PET-MAD-S 1.6 (machine-learned potential) gives Al10IrCu (Pmmm) (1:1 superlattice) a shear modulus (Hill average) of 48.08 GPa, a Young's modulus (Hill average) of 124.1 GPa, a Poisson's ratio (Hill average) of 0.290, a longitudinal speed of sound in a polycrystal of 5.814 km/s, a transverse speed of sound in a polycrystal of 3.160 km/s and an elastic Debye temperature of 424.6 K. PET-MAD-S 1.6 (machine-learned potential) gives TiHfZr2Si4 (P21) (2:2 superlattice) a shear modulus (Hill average) of 90.73 GPa, a Young's modulus (Hill average) of 222.2 GPa, a Poisson's ratio (Hill average) of 0.224, a longitudinal speed of sound in a polycrystal of 6.301 km/s, a transverse speed of sound in a polycrystal of 3.756 km/s and an elastic Debye temperature of 483.1 K. In experiments on CeO2 (Fm-3m), the shear modulus is 82.7 GPa (cubic fluorite, ceramic, ultrasonic shear sound speed and XRD density), the Young's modulus is 249 GPa (fluorite, polycrystal, 298 K), the C11 is 403 GPa (Brillouin scattering), the C12 is 105 GPa (fluorite, single crystal, 298 K), the C44 is 60 GPa (Brillouin scattering) and the Poisson's ratio is 0.311 (cubic). PET-OMat-S (machine-learned potential) predicts that ceria (cerium dioxide) has a shear modulus (Hill average) of 70.93 GPa, a Young's modulus (Hill average) of 187.3 GPa, an elastic constant C11 of 334.8 GPa, an elastic constant C12 of 93.36 GPa, an elastic constant C44 of 48.95 GPa and a Poisson's ratio (Hill average) of 0.320. PET-OMat-S (machine-learned potential) predicts that RuPt4Au (Amm2) has a shear modulus (Hill average) of 48.13 GPa, a Young's modulus (Hill average) of 134.6 GPa, a highest zone-centre vibration of the computed cell of 172.5 cm⁻¹, a Poisson's ratio (Hill average) of 0.399, a longitudinal speed of sound in a polycrystal of 3.878 km/s and a transverse speed of sound in a polycrystal of 1.593 km/s. PET-OMat-S (machine-learned potential) predicts that PdCoGe2 (P21/c) (2:2 superlattice) has a shear modulus (Hill average) of 58.31 GPa, a Young's modulus (Hill average) of 153.3 GPa, a Poisson's ratio (Hill average) of 0.315, a longitudinal speed of sound in a polycrystal of 4.985 km/s, a transverse speed of sound in a polycrystal of 2.591 km/s and an elastic Debye temperature of 351.2 K. SevenNet-0 (machine-learned potential) gives AuZnNi8Sc2 (P-4m2) (1:1 superlattice) a shear modulus (Hill average) of 47.93 GPa, a Young's modulus (Hill average) of 131.1 GPa, a Poisson's ratio (Hill average) of 0.367, a longitudinal speed of sound in a polycrystal of 5.122 km/s, a transverse speed of sound in a polycrystal of 2.346 km/s and an elastic Debye temperature of 334.3 K. MACE-MPA-0 (machine-learned potential) gives CoTaTi (Fmmm) a shear modulus (Hill average) of 47.55 GPa, a Young's modulus (Hill average) of 130.4 GPa, a highest zone-centre vibration of the computed cell of 212.9 cm⁻¹, a Poisson's ratio (Hill average) of 0.371, a longitudinal speed of sound in a polycrystal of 4.708 km/s and a transverse speed of sound in a polycrystal of 2.129 km/s. PET-OMat-S (machine-learned potential) predicts that Lu2MnNi2 (Immm) has a shear modulus (Hill average) of 35.45 GPa, a Young's modulus (Hill average) of 92.94 GPa, a highest zone-centre vibration of the computed cell of 247.1 cm⁻¹, a Poisson's ratio (Hill average) of 0.311, a longitudinal speed of sound in a polycrystal of 3.591 km/s and a transverse speed of sound in a polycrystal of 1.881 km/s. PET-MAD-S 1.6 (machine-learned potential) gives Rh3Pt3Zr4Hf2 (Pmmn) (2:2 superlattice) a shear modulus (Hill average) of 57.86 GPa, a Young's modulus (Hill average) of 155.3 GPa, a Poisson's ratio (Hill average) of 0.342, a longitudinal speed of sound in a polycrystal of 4.467 km/s, a transverse speed of sound in a polycrystal of 2.187 km/s and an elastic Debye temperature of 276.6 K. PET-OMat-S (machine-learned potential) gives BiMg2Sr2Sb (P4/nmm) (2:2 superlattice) a shear modulus (Hill average) of 21.48 GPa, a Young's modulus (Hill average) of 53.74 GPa, a Poisson's ratio (Hill average) of 0.251, a longitudinal speed of sound in a polycrystal of 3.603 km/s, a transverse speed of sound in a polycrystal of 2.078 km/s and an elastic Debye temperature of 219.0 K. SevenNet-0 (machine-learned potential) gives nickel digermanide (Fm-3m) a shear modulus (Hill average) of 17.26 GPa, a Young's modulus (Hill average) of 48.98 GPa, an elastic constant C11 of 126.7 GPa, an elastic constant C12 of 87.19 GPa, an elastic constant C44 of 15.77 GPa and a highest zone-centre vibration of the computed cell of 189.3 cm⁻¹. PET-OMAD-S (machine-learned potential) predicts that W3Mo3Ta2 (Pmmn) (2:2 superlattice) has a shear modulus (Hill average) of 94.74 GPa, a Young's modulus (Hill average) of 252.8 GPa, a Poisson's ratio (Hill average) of 0.334, a longitudinal speed of sound in a polycrystal of 4.938 km/s, a transverse speed of sound in a polycrystal of 2.464 km/s and an elastic Debye temperature of 326.8 K. PET-OMAD-S+D3(BJ) (machine-learned potential) predicts that In2SeSH2 (P1) (1:1 superlattice) (remark: doubtful: it relaxed to a cell whose proportions differ from the given one's by over 8%) has a shear modulus (Hill average) of 12.68 GPa, a Young's modulus (Hill average) of 31.10 GPa, a highest zone-centre vibration of the computed cell of 3913 cm⁻¹ and a Poisson's ratio (Hill average) of 0.226. MACE-MPA-0 (machine-learned potential) gives TiIr2 (C2/m) a shear modulus (Hill average) of 128.2 GPa, a Young's modulus (Hill average) of 331.9 GPa, a Poisson's ratio (Hill average) of 0.295, a longitudinal speed of sound in a polycrystal of 5.209 km/s, a transverse speed of sound in a polycrystal of 2.810 km/s and an elastic Debye temperature of 380.9 K. MACE-MPA-0 (machine-learned potential) predicts that Mg2SiGeO6 (C2/m) (1:1 superlattice) has a shear modulus (Hill average) of 78.37 GPa, a Young's modulus (Hill average) of 205.8 GPa, a highest zone-centre vibration of the computed cell of 749.1 cm⁻¹, a Poisson's ratio (Hill average) of 0.313, a longitudinal speed of sound in a polycrystal of 7.941 km/s and a transverse speed of sound in a polycrystal of 4.144 km/s. SevenNet-0 (machine-learned potential) gives CuNi3Ca2Si2 (P3m1) a shear modulus (Hill average) of 28.94 GPa, a Young's modulus (Hill average) of 75.40 GPa, an elastic constant C11 of 158.9 GPa, an elastic constant C12 of 69.60 GPa, an elastic constant C13 of 27.36 GPa and an elastic constant C33 of 71.08 GPa. PET-MAD-S 1.6 (machine-learned potential) gives GaAlCu2Sr2N2 (P21/m) (2:2 superlattice) a shear modulus (Hill average) of 35.80 GPa, a Young's modulus (Hill average) of 93.56 GPa, a Poisson's ratio (Hill average) of 0.307, a longitudinal speed of sound in a polycrystal of 4.996 km/s, a transverse speed of sound in a polycrystal of 2.637 km/s and an elastic Debye temperature of 339.9 K. SevenNet-0 (machine-learned potential) gives Ca2Ni3CuGe2 (P3m1) a shear modulus (Hill average) of 29.10 GPa, a Young's modulus (Hill average) of 75.25 GPa, an elastic constant C11 of 164.1 GPa, an elastic constant C12 of 68.61 GPa, an elastic constant C13 of 21.79 GPa and an elastic constant C33 of 67.13 GPa. PET-OMat-S (machine-learned potential) gives Al2InPSb2 (Imm2) a shear modulus (Hill average) of 28.40 GPa, a Young's modulus (Hill average) of 72.06 GPa, a Poisson's ratio (Hill average) of 0.268, a Vickers hardness (empirical estimate) of 4.289 GPa, a longitudinal speed of sound in a polycrystal of 4.576 km/s and a transverse speed of sound in a polycrystal of 2.575 km/s. PET-MAD-S 1.6 (machine-learned potential) predicts that silicon diselenide (I-42d) has a shear modulus (Hill average) of 17.99 GPa, a Young's modulus (Hill average) of 44.00 GPa, an elastic constant C11 of 49.06 GPa, an elastic constant C12 of 1.66 GPa, an elastic constant C13 of 25.38 GPa and an elastic constant C33 of 45.37 GPa. SevenNet-0 (machine-learned potential) predicts that NiCoZr2Ge2 (P21/c) (2:2 superlattice) has a shear modulus (Hill average) of 42.50 GPa, a Young's modulus (Hill average) of 116.8 GPa, a Poisson's ratio (Hill average) of 0.374, a longitudinal speed of sound in a polycrystal of 5.206 km/s, a transverse speed of sound in a polycrystal of 2.332 km/s and an elastic Debye temperature of 312.3 K. DFT-PBEsol gives PbPtPdYb (P4/mmm) (1:1 superlattice) a shear modulus (Hill average) of 34.62 GPa, a Young's modulus (Hill average) of 93.13 GPa, an elastic constant C11 of 142.1 GPa, an elastic constant C12 of 87.10 GPa, an elastic constant C13 of 76.53 GPa and an elastic constant C33 of 137.5 GPa. MACE-MPA-0 (machine-learned potential) gives GaCo3Zr4 (P4/mmm) a shear modulus (Hill average) of 32.57 GPa, a Young's modulus (Hill average) of 89.72 GPa, an elastic constant C11 of 162.5 GPa, an elastic constant C12 of 91.97 GPa, an elastic constant C13 of 101.1 GPa and an elastic constant C33 of 189.0 GPa. PET-OMat-S (machine-learned potential) predicts that TaNb2WGa2 (P4mm) (1 + 1 superlattice) has a shear modulus (Hill average) of 84.24 GPa, a Young's modulus (Hill average) of 217.9 GPa, a Poisson's ratio (Hill average) of 0.293, a longitudinal speed of sound in a polycrystal of 5.064 km/s, a transverse speed of sound in a polycrystal of 2.739 km/s and an elastic Debye temperature of 353.9 K.